First-principles data

TaMnZn in Ama2 by RPBE -> mean density of states in a window of roughly ±0.4 eV centred on E_F 0.920 states/eV per atom
AlNbC2 in No. 186 by optB88-vdW -> heat of formation -0.11 eV atom⁻¹
wurtzite AlN by DFT (PBEsol) -> cell volume per atom 10.5 Å³/atom [lab value: volume = 10.43 Å³/atom (diffraction)]
ordered AlP0.75As0.25 in No. 121 by GFN1-xTB (tight binding) -> cell volume per atom 21.4 Å³/atom
InGaSe2 in P63mc by r²SCAN+rVV10 (remark: doubtful: it includes the strain energy of another functional's geometry) -> heat of formation -0.63 eV atom⁻¹
Sr2TiTaO6 in No. 123 by PW91 -> mean density of states in a window of roughly ±0.2 eV centred on E_F 0.222 states/eV per atom
Na2HfMoO6 in R3, +0.5% uniaxial strain along [1-100] by DFT (PBE) -> calculated minimum vertical band gap 1.756 eV
Mg2Re2O7 in No. 227 by PET-OMat-S (machine-learned potential) (remark: without LO-TO splitting) -> maximum zone-center phonon frequency (no LO-TO splitting) 738 cm^-1
HfSiO4 in No. 115 by DFT (PBE) -> cell volume per atom 10.4 Å³/atom [lab value: HfSiO4 (I41/amd): volume = 10.73 Å³/atom (diffraction)]
NiCu2Zn in No. 123, [001] axis strained uniaxially by +1.5% by r2SCAN meta-GGA -> cell volume per atom 11.6 Å³/atom [lab value: unstrained NiCu2Zn (P4/mmm): volume = 12.01 Å³/atom (diffraction)]
CoPdTe4 in No. 10, -2.4% (001) biaxial strain by DFT-LDA -> mean density of states in a window of roughly ±0.2 eV centred on E_F 0.400 states/eV per atom, E(ε) − E(0) 9.423 meV per atom, mean in-plane stress σ_∥ (positive = tensile) -2.972 GPa
ordered Mg0.75Zn0.25O in No. 44, uniaxial ε_[100] = +2%, ε_⊥ = 0 by DFT (PBE) -> min. optical phonon freq. at Γ (imag. as negative) 166.2 cm^-1, average ε_∞ 3.374, long-wavelength index of refraction (isotropic average) 1.837
Rb2NiTe2 in No. 71 by DFT-LDA -> min. optical phonon freq. at Γ (imag. as negative) 43.86 cm^-1
Sn3S2Se4, two-dimensional structure by r2SCAN meta-GGA (remark: doubtful) -> electron band mass 0.33 m₀
Ti4MoN3 in No. 194 by PET-OMat-S (machine-learned potential) -> cell volume per atom 11.4 Å³/atom
CrTe2, two-dimensional structure by DFT (PBEsol) (remark: not the ground state) -> mean density of states in a window of roughly ±0.2 eV centred on E_F 0.625 states/eV per atom, spin polarization near the Fermi level 70.44 %, maximum spin magnetic moment on a single atom 2.458 μ_B